[r²SCAN] YLuNb2O8 (C2, No. 5): static dielectric constant = 20
[PET-OMat-S (machine-learned potential)] SrTbZn2Ga2 (P-3m1, No. 164): C44 = 22.28 GPa, VRH Poisson's ratio = 0.211, longitudinal wave velocity of the polycrystalline aggregate = 3.766 km s⁻¹, isotropic aggregate V_S = 2.280 km s⁻¹, Debye temperature derived from elastic moduli = 263.9 K
[PET-MAD-S 1.6 (machine-learned potential)] plumbic oxide (PbO2) (I41/amd, No. 141), +3% (100) biaxial strain, out-of-plane dimension fixed (remark: without LO-TO splitting): ω_max(Γ) = 609 cm^-1; vs lab value: unstrained PbO2 (P42/mnm): highest zone-centre phonon 653 cm⁻¹ (Raman)
[MS2] K4SiGeAs4 (I222, No. 23): theoretical VBM–CBM gap = 1.2 eV
[r2SCANh] ScAlN2 (P-4m2, No. 115), under an applied pressure of 6 GPa: theoretical VBM–CBM gap = 3.2 eV
[HSE06] Ga2PSb (Pmc21, No. 26): volumetric mass density = 4.984 g cm⁻³, mean distance to the closest neighbouring atom = 2.444 angstrom, length of lattice vector a = 4.085 angstrom, length of lattice vector b = 7.082 angstrom, c-axis length = 6.730 angstrom, average bond length from Ga to its 4 closest atoms = 2.514 angstrom
[PBEsol] Si4Ge3Sn (Cm), -1% biaxial strain in the (001) plane: density of electronic states g(E) within roughly 0.2 eV on either side of the Fermi level = 0.046 states/eV per atom, elastic strain energy = 1.858 meV per atom, mean in-plane normal stress in the tension-positive convention = -1.284 GPa
[evGW0@r2SCAN] orthorhombic BeSiN2 (Pna21), +0.8% biaxial strain in the (001) plane: theoretical direct gap E_g,dir = 7.251 eV
[r²SCAN] SrLa2TiO6 (R-3, No. 148) (remark: doubtful): electron effective mass m* = 2.00 mₑ
[BLYP] zinc metavanadate (ZnV2O6) (C2, No. 5): theoretical direct gap E_g,dir = 2.436 eV; vs lab value: ZnV2O6 (C2/m): smallest direct gap 2.6 eV (powder, diffuse reflectance)
[r²SCAN] dipotassium peroxide (KO) (P42/mnm, No. 136) (remark: doubtful: it relaxed to a cell whose proportions differ from the given one's by over 8%): median photon energy hν for optical transitions = 10.07 eV
[HSE06] ScInAl2N4 (R-3m, No. 166), under an applied pressure of 7.5 GPa: theoretical VBM–CBM gap = 2.7 eV